{"compound": "BiSc5Se6Te3", "space_group": "P3m1", "method": "HSE06+D3", "theoretical smallest valence-to-conduction band gap at the same k-point [eV]": 1.921}
{"compound": "Pb₅Se₃Te₂", "space_group": "C2/m", "system": "at 1.5 gigapascals", "method": "mBEEF", "theoretical smallest valence-to-conduction band gap at the same k-point [eV]": 0.718}
{"compound": "C9H5N", "space_group": "P-1", "system": "at 1 GPa", "method": "B3LYP", "theoretical smallest valence-to-conduction band gap at the same k-point [eV]": 4.265}
{"compound": "C₇H₇IN₂O", "space_group": "P-1", "system": "at 2 gigapascals", "method": "HSE06+D3", "theoretical smallest valence-to-conduction band gap at the same k-point [eV]": 4.677}
{"compound": "Pb3Cd2S5", "space_group": "I4/mmm", "system": "-0.75% biaxial strain in the (100) plane", "method": "HISS+SOC", "theoretical smallest valence-to-conduction band gap at the same k-point [eV]": 0.849, "hole eff. mass (directional harmonic avg.) [m_0]": 0.212}
{"compound": "Pb₅HgSe₆", "space_group": "C2/m", "system": "(001) plane strained biaxially by +1.5%, remaining dimensions unchanged", "method": "DFT-PBEsol", "remark": "doubtful: the gap is so narrow that the bands may be crossed or inverted", "theoretical smallest valence-to-conduction band gap at the same k-point [eV]": 0.656}
{"compound": "cubic SrTiO3", "space_group": "Pm-3m", "system": "+1.2% biaxial strain in the (111) plane", "experiment": "unstrained SrTiO3 (cubic perovskite, Pm-3m): smallest direct gap = 3.75 eV", "method": "DFT-HSE06", "theoretical smallest valence-to-conduction band gap at the same k-point [eV]": 3.571}
{"compound": "LaBrClI", "space_group": "P-1", "method": "DD-PBE0", "theoretical smallest valence-to-conduction band gap at the same k-point [eV]": 4.497}
{"compound": "C7H6N4Se3", "space_group": "P-1", "method": "HSE12s", "theoretical smallest valence-to-conduction band gap at the same k-point [eV]": 2.496}
{"compound": "Cd₅MgS₃Te₃", "space_group": "Cm", "method": "AM05+U", "theoretical smallest valence-to-conduction band gap at the same k-point [eV]": 0.676}
{"compound": "NaCa₂BiO₅", "space_group": "Immm", "method": "DFT-r2SCAN", "theoretical smallest valence-to-conduction band gap at the same k-point [eV]": 1.919}
{"compound": "TlVBr6", "space_group": "F-43m", "method": "GW (G0W0 from r²SCAN)", "theoretical smallest valence-to-conduction band gap at the same k-point [eV]": 1.710, "median energy of optical excitations [eV]": 4.126}
{"compound": "Cd3P2O8", "space_group": "P-1", "method": "DFT-HSE06", "theoretical smallest valence-to-conduction band gap at the same k-point [eV]": 4.431, "Voigt–Reuss–Hill shear modulus [GPa]": 20.42, "VRH-averaged elastic modulus E [GPa]": 55.18, "Hill-averaged Poisson ratio": 0.351, "speed of sound (longitudinal, polycrystalline) [km s⁻¹]": 4.230, "speed of sound (shear waves, polycrystal) [km s⁻¹]": 2.028}
{"compound": "BaAg₂SiSe₂Te₂", "space_group": "Fmm2", "system": "uniaxial strain ∥ [001]: +3%", "method": "SOGGA", "theoretical smallest valence-to-conduction band gap at the same k-point [eV]": 0.336}
{"compound": "coesite (SiO₂)", "space_group": "C2/c", "system": "-0.8% (010) biaxial strain", "experiment": "unstrained SiO2 (P42/mnm): optical gap = 8.75 eV (single crystal, 290 K, optical absorption threshold)", "method": "DFT-HSE06", "theoretical smallest valence-to-conduction band gap at the same k-point [eV]": 7.928, "strain energy [meV atom⁻¹]": 1.438, "direction-averaged in-plane stress σip (positive for tension) [GPa]": -2.174}
{"compound": "PdN₂F₁₄", "space_group": "I4/m", "system": "+1.5% (001) biaxial strain", "method": "DD-RSH-CAM", "theoretical smallest valence-to-conduction band gap at the same k-point [eV]": 9.635}
{"compound": "Mg₂AsN₃", "space_group": "Cmc2₁", "method": "TASK", "theoretical smallest valence-to-conduction band gap at the same k-point [eV]": 4.559}
{"compound": "C₁₄H₁₈Ag₂Cl₄N₂", "space_group": "C2/m", "system": "(001) plane strained biaxially by +3%, remaining dimensions unchanged", "method": "HISS", "theoretical smallest valence-to-conduction band gap at the same k-point [eV]": 2.031, "hole eff. mass (directional harmonic avg.) [m_0]": 4.061}
{"compound": "Ag2GeSiTe4", "space_group": "Fmm2", "method": "HSE12s", "theoretical smallest valence-to-conduction band gap at the same k-point [eV]": 0.620}
{"compound": "Mg₂Zn₅S₅Se₂", "space_group": "R3m", "method": "DFT-HSE06", "theoretical smallest valence-to-conduction band gap at the same k-point [eV]": 2.847}
{"compound": "In₄GaB₂P₇", "space_group": "Imm2", "system": "+2% (010) biaxial strain", "method": "DFT-HSE06", "theoretical smallest valence-to-conduction band gap at the same k-point [eV]": 1.080, "median energy of optical excitations [eV]": 4.920}
{"compound": "Na₂AlH₅", "space_group": "P4/mmm", "system": "+1.2% (110) biaxial strain", "method": "r²SCAN+rVV10", "theoretical smallest valence-to-conduction band gap at the same k-point [eV]": 2.605}
{"compound": "Se₂S", "space_group": "C2", "method": "r²SCAN+D3(BJ)", "theoretical smallest valence-to-conduction band gap at the same k-point [eV]": 1.714}
{"compound": "In₂Al₅P₆As", "space_group": "R3m", "method": "DFT-HSE06", "theoretical smallest valence-to-conduction band gap at the same k-point [eV]": 2.729, "median energy of optical excitations [eV]": 5.334}
{"compound": "Sr₂ZrTiO₆", "space_group": "P4/mmm", "system": "with the lattice vectors of Ba₂ZrTiO₆", "method": "LDA+U", "theoretical smallest valence-to-conduction band gap at the same k-point [eV]": 2.371}
{"compound": "LaScO3", "space_group": "Imma", "system": "on the lattice of LaYO3", "experiment": "unstrained LaScO3 (Pnma): band gap = 6.0 eV (onset of optical conductivity)", "method": "B1WC", "theoretical smallest valence-to-conduction band gap at the same k-point [eV]": 4.987}
{"compound": "Ba₃SSe₂", "space_group": "Immm", "system": "[001]–[100] shear strain: +3%", "method": "DFT-PBEsol", "theoretical smallest valence-to-conduction band gap at the same k-point [eV]": 1.996}
{"compound": "C₁₂H₁₄N₄O₆Zn", "space_group": "P-1", "system": "at 2 gigapascals", "method": "HSE06+D3(BJ)", "theoretical smallest valence-to-conduction band gap at the same k-point [eV]": 4.062}
{"compound": "alpha-SnSe", "space_group": "Pnma", "system": "[100]–[010] shear strain: +2.4%", "experiment": "unstrained SnSe (orthorhombic layered, Pnma): smallest direct gap = 1.06 eV (single crystal, 300 K, spectroscopic ellipsometry)", "method": "GAM", "theoretical smallest valence-to-conduction band gap at the same k-point [eV]": 0.936}
{"compound": "Cd5Hg2STe6", "space_group": "Cm", "method": "DFT-HSE06", "theoretical smallest valence-to-conduction band gap at the same k-point [eV]": 0.985}
{"compound": "SiGe5", "space_group": "P21/m", "method": "DFT-PBEsol", "theoretical smallest valence-to-conduction band gap at the same k-point [eV]": 0.390}
{"compound": "C16H11BrO", "space_group": "P1", "method": "PBE0-1/3", "theoretical smallest valence-to-conduction band gap at the same k-point [eV]": 4.314}